## Sr2Fe2BiSbN [No. 8]
HSE06 hybrid DFT results
calculated electronic band gap: 0.00 eV

## Au9AgIn2 [No. 139], I4/mmm order with 56% unlike pairs
DFT (PBEsol) results
E_f: -0.10 eV per atom

## BaTiSe3 (barium titanium selenide) [No. 99]
AM05 results
calculated electronic band gap: 0.00 eV
measured: BaTiSe3 (P31c): band gap = 0.2 eV (lowest absorption edge in polarised infrared transmission)

## K2CdGeSe3S [No. 36]
r2SCAN meta-GGA results
calculated electronic band gap: 2.27 eV

## Cd3HgS3Se [No. 38]
HSE12s results
electron effective mass m*: 0.13 m0

## CoNi2Ge [No. 123]
r²SCAN+rVV10 results
remark: doubtful
E_f: -0.13 eV per atom

## Hf3Sn [Pm-3m]
DFT (PBEsol) results
compression modulus: 120 GPa

## CoRh3Cu4Al8 [No. 44], +1.5% biaxial strain in the (001) plane, other dimensions held
r2SCAN meta-GGA results
mean nearest-neighbour distance: 2.533 angstrom
shortest Cu–neighbor distance in the first coordination shell: 2.532 angstrom
distance from copper to the furthest atom in its first coordination sphere: 2.925 angstrom

## ordered GaP0.6As0.4 [No. 5]
r2SCAN meta-GGA results
a-axis length: 12.37 angstrom
b-axis lattice constant: 5.534 angstrom
cell length c: 8.747 angstrom
calculated density: 4.637 g/cm³
mean nearest-neighbour distance: 2.379 angstrom
lattice parameter β (conventional cell): 135.0 deg

## Rh4Zn3Sb [No. 139]
HSE06 hybrid DFT results
electronic density of states near the Fermi level (within about 0.2 eV): 0.133 states/eV per atom

## C17H22B10 [No. 2], at 4 GPa
HSE06+D3(BJ) results
electron effective mass m*: 2.57 m0

## SrCaCu2Al6 [No. 38]
PET-OMat-S (machine-learned potential) results
remark: without LO-TO splitting
highest Γ-point phonon frequency: 317 cm^-1

## AlN [F-43m], +3% shear strain between [110] and [001]
MEAM (force field) results
strain energy per atom: 2.868 meV atom⁻¹
shear stress: 2.947 GPa

## BaTl2Se2O8 [No. 166]
HSE06 hybrid DFT results
calculated E_g^dir: 5.683 eV

## SrK6F8 [No. 148]
DFT (PBEsol) results
V/N: 18.8 A^3/atom

## Ru12Al2Ga [No. 87]
PET-OMat-S (machine-learned potential) results
V/N: 13.9 A^3/atom

## Y2Pt2In [No. 127], +1.5% biaxial strain in the (001) plane
r2SCAN meta-GGA results
remark: doubtful
electronic density of states near the Fermi level (within about 0.2 eV): 0.461 states/eV per atom
strain energy per atom: 4.764 meV atom⁻¹

## Ir3Si [No. 140], -3% biaxial strain in the (110) plane, other dimensions held
r2SCAN meta-GGA results
mean nearest-neighbour distance: 2.423 angstrom
shortest Ir–neighbor distance in the first coordination shell: 2.367 angstrom
distance from iridium to the furthest atom in its first coordination sphere: 3.041 angstrom

## K3SbO4 [No. 44]
SCAN results
harmonic mean of the directional hole effective masses: 3.457 m0

## Ir2Pd2CoNi3Si4 [No. 25]
BEEF-vdW results
electronic density of states near the Fermi level (within about 0.4 eV): 0.559 states/eV per atom

## Ru2Co2Ag [I4mm]
r2SCAN meta-GGA results
remark: doubtful; without LO-TO splitting
highest Γ-point phonon frequency: 255 cm^-1

## BaSrRh2O6 [P3m1], +3.6% biaxial strain in the (0001) plane
r2SCAN meta-GGA results
V/N: 15.0 A^3/atom

## VSn4 [I-42m]
DFT-LDA results
magnetic moment: 0.00 μ_B/atom

## TaCu2 [No. 227], +1.6% biaxial strain in the (110) plane
DFT-LDA results
electronic density of states near the Fermi level (within about 0.2 eV): 1.701 states/eV per atom